Calculated properties

At the BEEF-vdW level, SO2 [Aea2] (under 1 GPa) shows a lowest optical phonon at the zone centre (negative if imaginary) of 62.92 cm⁻¹.

According to r²SCAN+D3(BJ)-ATM, KCuTe [Cmcm] has a hole mass (harmonic mean over directions) of 0.752 m_e.

At the PBEsol level, Mg4SnSe2Te3 [R3m] (remark: without LO-TO splitting) shows a highest zone-center phonon frequency of 287 cm-1.

According to HISS, RbLiZnF6 [P312] (remark: doubtful: a missing or small moment may come from starting with too little spin, or none) has a lowest optical phonon at the zone centre (negative if imaginary) of -2275 cm⁻¹.

According to HSE06, C4Nb7Mo [P3m1] has a density of states within about 0.4 eV of the Fermi level of 0.312 states/eV per atom and an energy of mixing from CMo2 and CNb2 in the P-3m1 structure of -5.223 meV/atom.

At the r2SCAN level, Sc3RhIn3Si2 [P-62m] shows a formation energy of -0.66 eV/atom.

According to r2SCAN, Ga2PAs [P2_1/m] has a volume of 21.7 Å³/atom.

According to r²SCAN-L, Sr2CaAl [P4mm] has a density of states within about 0.2 eV of the Fermi level of 0.940 states/eV per atom.

According to PBEsol, VPd2 [Immm] has a volume of 13.8 Å³/atom. In the lab, VPd2 (Immm) shows a volume of 14.18 Å³/atom (diffraction).

At the rVV10 level, TeO2 [Pmc2_1] shows a lowest optical phonon at the zone centre (negative if imaginary) of -52.92 cm⁻¹.

According to r²SCAN+D3(BJ), Hf3S2Se3Te [P3m1] (biaxially strained by -1.6% in the (0001) plane) has a strain normal to the (0001) plane of 0.726 %.

According to r2SCAN, Mg2Y3Al [P-3m1] (lattice parameters set to Mg2Y3In values) has a resistivity from phonons at 300 K (in the basal plane) of 40.31 μΩ cm, a resistivity from phonons at 300 K (along c) of 40.17 μΩ cm, an electron-phonon coupling constant λ of 0.307 and an electrons' mean free path at 300 K of 4.730 nm.

At the r2SCAN level, Na5H4F [C2/m] shows a lattice constant a of 11.13 Å, a lattice constant b of 3.355 Å, a lattice constant c of 8.222 Å, a density of 1.715 g/cm³, a mean distance to the nearest neighbour of 2.352 Å and a β of the conventional cell of 119.6 °.

According to LDA, OII-HfO2 (biaxially strained by -1.2% in the (001) plane) has a volume of 9.3 Å³/atom. Experimentally, unstrained HfO2 (P21/c) has a volume of 11.53 Å³/atom (diffraction).

According to HSE06, Nb2AsP [Pc] has a calculated band gap of 0.00 eV.

According to r²SCAN+rVV10, In4N2PAs [I-4] (+1.5% biaxial strain in the (001) plane) has a volume of 20.6 Å³/atom.